Ag₂Ga₂S₃Te (#156), at a pressure of 1 GPa
functional: rVV10
density of states within about 0.2 eV of the Fermi level: 0.344 states/eV per atom

Ta₃NbRh₄In₂ (#38), +0.8% isotropic strain within the (010) plane
functional: WC
density of states within about 0.2 eV of the Fermi level: 0.747 states/eV per atom

HfZrN (#156)
functional: TM
density of states within about 0.2 eV of the Fermi level: 0.903 states/eV per atom
mean Fermi velocity: 2.709 10⁵ m/s
Drude plasma energy (mean over directions): 3.974 eV
Drude plasma energy (in the basal plane): 3.833 eV
Drude plasma energy (along c): 4.242 eV
resistivity times mean free path, ρλ (mean over directions): 10.41 10⁻¹⁶ Ω m²

ZrNb₂Mo₃ (#123)
functional: PBEsol
density of states within about 0.2 eV of the Fermi level: 0.986 states/eV per atom
shear modulus (Hill average): 54.71 GPa
Young's modulus (Hill average): 150.5 GPa
elastic constant C11: 327.5 GPa
elastic constant C12: 154.7 GPa
elastic constant C13: 136.6 GPa

TiMoN₂ (#38)
functional: HSE06
density of states within about 0.2 eV of the Fermi level: 0.113 states/eV per atom

PdNiAgIn₂ (#156), at a pressure of 4 GPa
functional: r2SCAN
density of states within about 0.2 eV of the Fermi level: 0.506 states/eV per atom
Drude plasma energy (mean over directions): 6.543 eV
Drude plasma energy (in the basal plane): 6.795 eV
Drude plasma energy (along c): 6.007 eV
resistivity times mean free path, ρλ (mean over directions): 9.002 10⁻¹⁶ Ω m²
resistivity times mean free path, ρλ (in the basal plane): 8.802 10⁻¹⁶ Ω m²

Y3HfCu2 (P4/mmm)
functional: HSE06
density of states within about 0.2 eV of the Fermi level: 0.688 states/eV per atom

Ca₃Sc₂Os (#123)
functional: HSE06
density of states within about 0.2 eV of the Fermi level: 0.660 states/eV per atom

Mn₅Fe (#189), +2.25% [11-20]/[1-100] shear strain
functional: PBEsol
density of states within about 0.2 eV of the Fermi level: 1.240 states/eV per atom
energy relative to the unstrained cell: 2.385 meV/atom
shear stress: 3.205 GPa

WPtAu (I4mm), on the lattice of WPtNi
functional: vdW-DF3-opt1
density of states within about 0.2 eV of the Fermi level: 0.448 states/eV per atom
mean Fermi velocity: 6.473 10⁵ m/s

EuGe2-type barium disilicide, -0.75% isotropic strain within the (10-10) plane
functional: r2SCAN+rVV10+SOC
density of states within about 0.2 eV of the Fermi level: 0.312 states/eV per atom
mean Fermi velocity: 5.797 10⁵ m/s
energy relative to the unstrained cell: 0.941 meV/atom
mean in-plane stress, positive in tension: -0.751 GPa

CdZr₂N (#160)
functional: PBEsol
density of states within about 0.2 eV of the Fermi level: 0.568 states/eV per atom
mean Fermi velocity: 3.516 10⁵ m/s
shear modulus (Hill average): 66.27 GPa
Young's modulus (Hill average): 169.5 GPa
elastic constant C11: 232.3 GPa
elastic constant C12: 75.88 GPa

SrCaAuAg (#38)
functional: PBEsol
density of states within about 0.2 eV of the Fermi level: 0.582 states/eV per atom
mean Fermi velocity: 4.890 10⁵ m/s
shear modulus (Hill average): 17.96 GPa
Young's modulus (Hill average): 47.02 GPa
Drude plasma energy (mean over directions): 4.332 eV
resistivity times mean free path, ρλ (mean over directions): 15.70 10⁻¹⁶ Ω m²

C54 titanium digermanide, +0.5% isotropic strain within the (001) plane
functional: r2SCAN+SOC
density of states within about 0.2 eV of the Fermi level: 0.332 states/eV per atom
energy relative to the unstrained cell: 0.534 meV/atom
mean in-plane stress, positive in tension: 1.136 GPa

Ta₃Ir (#223)
functional: BEEF-vdW
density of states within about 0.2 eV of the Fermi level: 0.396 states/eV per atom
shear modulus (Hill average): 126.1 GPa
Young's modulus (Hill average): 322.4 GPa
elastic constant C11: 494.6 GPa
elastic constant C12: 116.4 GPa
elastic constant C44: 95.63 GPa

Pt₂Ge (#139)
functional: LAK
density of states within about 0.2 eV of the Fermi level: 0.247 states/eV per atom
mean Fermi velocity: 11.17 10⁵ m/s

Ta₅TiC₃ (#156)
functional: r2SCAN+D3(BJ)-ATM
density of states within about 0.2 eV of the Fermi level: 0.414 states/eV per atom

HfZrSi (#194)
functional: r2SCAN+rVV10
density of states within about 0.2 eV of the Fermi level: 0.308 states/eV per atom

B₃N₂As (#156), at the lattice parameters of B₃N₂P
functional: PBEsol
density of states within about 0.2 eV of the Fermi level: 0.095 states/eV per atom

CdNbPt₂ (#123)
functional: PBEsol
density of states within about 0.2 eV of the Fermi level: 0.405 states/eV per atom
mean Fermi velocity: 6.282 10⁵ m/s

WAu (Cmme), on the lattice of NbAu
functional: r2SCAN
density of states within about 0.2 eV of the Fermi level: 0.673 states/eV per atom
mean Fermi velocity: 5.344 10⁵ m/s

Sc₄Au₃Tl (#166), at a pressure of 3 GPa
functional: r2SCAN
density of states within about 0.2 eV of the Fermi level: 0.686 states/eV per atom

Ti3S2Se2Te2 (P3m1)
functional: HISS
density of states within about 0.2 eV of the Fermi level: 0.208 states/eV per atom

BaYB₂O₆ (#148), at the lattice parameters of BaScB₂O₆
functional: PBEsol+U
density of states within about 0.2 eV of the Fermi level: 0.793 states/eV per atom

ZrNi₂Cu (#119)
functional: PBEsol
density of states within about 0.2 eV of the Fermi level: 0.287 states/eV per atom
mean Fermi velocity: 5.540 10⁵ m/s
shear modulus (Hill average): 69.07 GPa
Young's modulus (Hill average): 183.3 GPa
elastic constant C11: 241.3 GPa
elastic constant C12: 164.2 GPa

L21 TaCo₂Al
functional: BEEF-vdW
density of states within about 0.2 eV of the Fermi level: 0.269 states/eV per atom
mean Fermi velocity: 3.888 10⁵ m/s
spin polarisation near the Fermi level: 81.37 %
largest spin moment on one atom: 1.037 μB
experiment: ordered moment 0.75 μB (for Co)

SnTe₃ (#123)
functional: PBEsol
remark: doubtful
density of states within about 0.2 eV of the Fermi level: 0.519 states/eV per atom
mean Fermi velocity: 9.366 10⁵ m/s

SrAg₄Sb₂ (#166)
functional: OFR2
density of states within about 0.2 eV of the Fermi level: 0.153 states/eV per atom

MnP-type nickel monosilicide, uniaxial strain ε = -2% along [100]
functional: PBEsol
density of states within about 0.2 eV of the Fermi level: 0.237 states/eV per atom
energy relative to the unstrained cell: 2.324 meV/atom
uniaxial stress, positive in tension: -3.244 GPa

TiAg₂Zn (#139)
functional: HSE06
density of states within about 0.2 eV of the Fermi level: 0.385 states/eV per atom
mean Fermi velocity: 5.340 10⁵ m/s

ordered Ta₀.₅Nb₁.₅Au (#38)
functional: HISS
density of states within about 0.2 eV of the Fermi level: 0.452 states/eV per atom

ordered NbW₀.₂₅Mo₀.₇₅ (#123)
functional: HISS
density of states within about 0.2 eV of the Fermi level: 0.595 states/eV per atom